DFT results

With PBEsol+DMFT, we obtain for the (110) face of Heusler MnPd₂In (8.9 Å thick) a largest long-lived d-shell local moment in the paramagnetic state of 4.098 Bohr magnetons and a maximum instantaneous local moment of a d shell of 4.157 Bohr magnetons. With PBEsol+D3(BJ), we obtain for the (001) face of SbP₅ (P2₁/m, no. 11) (5.4 Å thick) an ionization potential of 4.81 eV. With hybrid DFT (HSE06), we obtain for a (010)-oriented film of LaNi₂Zn₅ (slab thickness of about 7 Å, indexed in the ordered cell, Zn atoms nearest the surface replaced with Hg) (remark: doubtful) an electronic density of states near the Fermi level (within about 0.2 eV) of 0.506 states/eV per atom. With SOGGA, we obtain for B at the Si position in high-pressure clinoenstatite (magnesium metasilicate) (1 of 8 replaced) (remark: doubtful: it includes the strain energy of another functional's geometry) a substitutional energy of 3.73 eV. Calculations on the (110) face of BiGaSe₃ (P2₁/m, no. 11) (13.9 Å thick) with hybrid DFT (HSE06) yield a computed energy gap of 1.72 eV. With HSEsol, we obtain for the (11-20) face of ordered Rb₀.₅K₂.₅As (P3m1, no. 156) (8.7 Å thick) an ionization potential of 2.29 eV. With DFT (r2SCAN), we obtain for the (100) face of Mg₃La₂Pd₂ (C2/m, no. 12) (4.8 Å thick) an E_surf of 0.99 J m-2. With DFT (PBEsol), we obtain for MgCdZnSe3 (Imm2) (remark: without LO-TO splitting) a highest-frequency Γ mode without LO–TO splitting of 305 cm-1. Calculations on Al at the Ga position (site 1 of 3) in ordered In₀.₆₂₅Ga₀.₃₇₅P (R3m, no. 160) (doped with 11.1% aluminum) with hybrid DFT (HSE06) yield an a-axis length of 4.056 Å, a unit-cell edge length c of 79.77 Å, an average distance from the impurity site to the 4 nearest atoms of 2.424 Å and a ΔV/V (per-atom volumes) of -0.025 %. With DFT (PBEsol), we obtain for Ir substituting for Rh in KRhTe2 (P-3m1) (1 in 9) a substitutional energy of 0.43 eV. With rev-vdW-DF2, we obtain for Cd at the Ca position in CaPd₃Au₂ (P6/mmm, no. 191) (1 of 6 replaced) (remark: doubtful: it includes the strain energy of another functional's geometry) a substitutional energy of 2.62 eV. With PBEsol0, we obtain for wurtzite ZnTe (P63mc) a computed largest energy gap near the Fermi level of 2.832 eV and a computed ε(lowest unoccupied) − ε(highest occupied) of 2.832 eV. Experiment gives ZnTe (P63mc) a band gap of 2.3 eV (nanostructure, micro-photoluminescence of single nanowires at room temperature).